We ran DFT-PBEsol on Hf3NbO8 (space group Pm-3m) (+3% biaxial strain in the (001) plane) (remark: doubtful: the average over energy may be far from the value at the Fermi level itself, and can even change the other way) and found that its density of states within about 0.4 eV of the Fermi energy is 0.327 states/eV per atom.

We ran DFT-PBEsol on CoAl (space group R-3m) (spins ferromagnetic) and found that its density of states within about 0.4 eV of the Fermi energy is 0.930 states/eV per atom, its spin polarisation in the vicinity of the Fermi level is -36.88 % and its largest local magnetic moment (spin contribution) is 0.738 μB.

We ran PBE+D3(BJ) on Mo1 Re1 S4 (space group P-3m1, no. 164) (pressure: 4 GPa) and found that its density of states within about 0.4 eV of the Fermi energy is 0.423 states/eV per atom.

We ran DFT (LDA) on Co1 Cu2 Se4 Sn1 (space group Fmm2, no. 42) (applied [100]–[010] shear of +1.5%) and found that its density of states within about 0.4 eV of the Fermi energy is 0.603 states/eV per atom, its largest local magnetic moment (spin contribution) is 1.262 μB, its strain energy per atom is 0.152 meV/atom and its shearing stress (τ) is 0.156 GPa.

When B4 Co5 Fe3 (space group Amm2, no. 38) (uniaxially strained by +3% along [010], zero transverse strain) is calculated with DFT-PBE, the density of states within about 0.4 eV of the Fermi energy is 0.889 states/eV per atom, the spin polarisation in the vicinity of the Fermi level is -41.69 %, the largest local magnetic moment (spin contribution) is 2.236 μB and the stress along the uniaxial loading direction (positive for tension) is 9.409 GPa.

When C1 Si1 Sn1 Ta1 (space group P3m1, no. 156) is calculated with DFT-r2SCAN, the density of states within about 0.4 eV of the Fermi energy is 0.654 states/eV per atom.

We ran DFT-PBEsol on InSb-IV (space group Cmcm, no. 63) and found that its density of states within about 0.4 eV of the Fermi energy is 0.380 states/eV per atom.

When Mn1 Zn3 (space group P4/mmm, no. 123) is calculated with DFT-PBE, the density of states within about 0.4 eV of the Fermi energy is 0.429 states/eV per atom and the largest local magnetic moment (spin contribution) is 2.791 μB. In experiments on Mn1 Zn3 (α), the ordered moment is 2.5 μB (for Mn, neutron diffraction).

When Cu2 P2 S7 (space group C2/m, no. 12) is calculated with DFT (LDA), the density of states within about 0.4 eV of the Fermi energy is 0.512 states/eV per atom.

We ran DFT-PBEsol on In1 Mg10 Tl1 (space group C2, no. 5) and found that its density of states within about 0.4 eV of the Fermi energy is 0.387 states/eV per atom.

We ran AM05 on Al1 Au1 P2 Pt10 (space group Pmmm, no. 47) (+2.25% (001) biaxial strain) (remark: doubtful) and found that its density of states within about 0.4 eV of the Fermi energy is 0.435 states/eV per atom.

We ran DFT-PBE on Co3 Ni1 Si8 (space group Cmmm, no. 65) (-1.5% (001) biaxial strain) and found that its density of states within about 0.4 eV of the Fermi energy is 0.269 states/eV per atom.

We ran DFT-PBEsol on WO2 (space group P21/c) and found that its density of states within about 0.4 eV of the Fermi energy is 0.212 states/eV per atom.

When ordered Nb₀.₇₅Ta₀.₂₅O₂ (space group Cmmm, no. 65) is calculated with DFT-PBEsol, the density of states within about 0.4 eV of the Fermi energy is 0.462 states/eV per atom.

We ran DFT (LDA) on Cs1 Mn1 P1 (space group P4/nmm, no. 129) (ferromagnetic (100) sheets with alternating magnetization) and found that its density of states within about 0.4 eV of the Fermi energy is 0.892 states/eV per atom and its largest local magnetic moment (spin contribution) is 2.425 μB. In experiments on Cs1 Mn1 P1 (P4/nmm), the ordered moment is 3.55 μB (powder, for Mn, 5 K, neutron diffraction).

When RbW2O6 (space group Fd-3m) (-1.6% biaxial strain in the (001) plane) is calculated with DFT (LDA) (remark: doubtful: the average over energy may be far from the value at the Fermi level itself, and can even change the other way), the density of states within about 0.4 eV of the Fermi energy is 0.501 states/eV per atom.

We ran DFT-PBE on Fe5 O8 Ti1 (space group R-3m, no. 166) (remark: not the ground state; doubtful) and found that its density of states within about 0.4 eV of the Fermi energy is 0.734 states/eV per atom and its spin polarisation in the vicinity of the Fermi level is -73.30 %.

We ran rVV10 on O2 Ta1 (space group Pa-3, no. 205) and found that its density of states within about 0.4 eV of the Fermi energy is 0.832 states/eV per atom.

When Nb1 S7 Se1 W3 (space group P3m1, no. 156) (ε_[1-100] = -1%, uniaxial) is calculated with PBE+D3(BJ), the density of states within about 0.4 eV of the Fermi energy is 0.191 states/eV per atom, the strain energy per atom is 1.331 meV/atom and the stress along the uniaxial loading direction (positive for tension) is -2.208 GPa.

We ran DFT-PBE on ordered Hf₀.₅Zr₀.₅N (space group Pmma, no. 51) and found that its density of states within about 0.4 eV of the Fermi energy is 0.263 states/eV per atom and its energy per atom referenced to the P-6m2 atomic arrangement is 3.629 meV/atom.

When Ir3 La1 (space group R-3m, no. 166) (ε_[1-100] = +3%, uniaxial) is calculated with vdW-DF-cx (remark: doubtful: the cells may differ in a second way, such as a distortion that only some of them made, so their differences needn't come from the stated change), the density of states within about 0.4 eV of the Fermi energy is 0.898 states/eV per atom.

When Ge2 Hf1 Si2 Ti2 Zr1 (space group Pm, no. 6) (-1% (100) biaxial strain) is calculated with DFT-r2SCAN, the density of states within about 0.4 eV of the Fermi energy is 0.342 states/eV per atom, the strain energy per atom is 2.900 meV/atom and the average of the two in-plane principal stresses (tension taken as positive) is -2.725 GPa.

When HfV4C3 (space group P63/mmc) (+1% uniaxial strain along [0001]) is calculated with DFT-PBEsol, the density of states within about 0.4 eV of the Fermi energy is 0.685 states/eV per atom, the strain energy per atom is 1.096 meV/atom and the stress along the uniaxial loading direction (positive for tension) is 3.201 GPa.

We ran DFT (LDA) on Hf3 N6 Ti2 Zr1 (space group P-1, no. 2) (-1.6% (001) biaxial strain) and found that its density of states within about 0.4 eV of the Fermi energy is 0.354 states/eV per atom.